Crystal, Symmetry, Case, Method, Volume [Å³/atom], expt.
Cu3AgIn5, "I-4m2, no. 119", -, DFT-LDA, 19.1, -
ZrTeSe2, "Pm, no. 6", -, rev-vdW-DF2, 25.4, -
Zr3S3Se2Te, "P3m1, no. 156", -, r2SCAN+D3(BJ), 24.9, -
Y3RuPb3Ge2, P-62m, -, optB88-vdW, 24.7, -
Ag8In3Bi, "R3m, no. 160", -, PET-MAD-S 1.6 (machine-learned potential), 20.5, -
In2Ga3AlAs6, C222, +1.5% biaxial strain in the (001) plane, HSE06 hybrid DFT, 25.0, -
Ti3Al4, "I4/mmm, no. 139", -, BEEF-vdW, 16.3, -
tungsten phosphide, "Fm-3m, no. 225", -, MACE-MPA-0 (machine-learned potential), 15.2, WP (Pnma): volume = 14.39 Å³/atom (diffraction)
PbAg2GeO4, "I222, no. 23", -, SevenNet-0 (machine-learned potential), 15.4, -
SiSSe, "Pm, no. 6", -, MACE-MPA-0+D3(BJ) (machine-learned potential), 23.1, -
Pd4Al3Ga3, "Pm, no. 6", ordered Pm structure with 50% unlike-atom pairs, PET-OMAD-S (machine-learned potential), 15.9, -
SrPd3Ge, "Imma, no. 74", -, HSE06 hybrid DFT, 21.0, -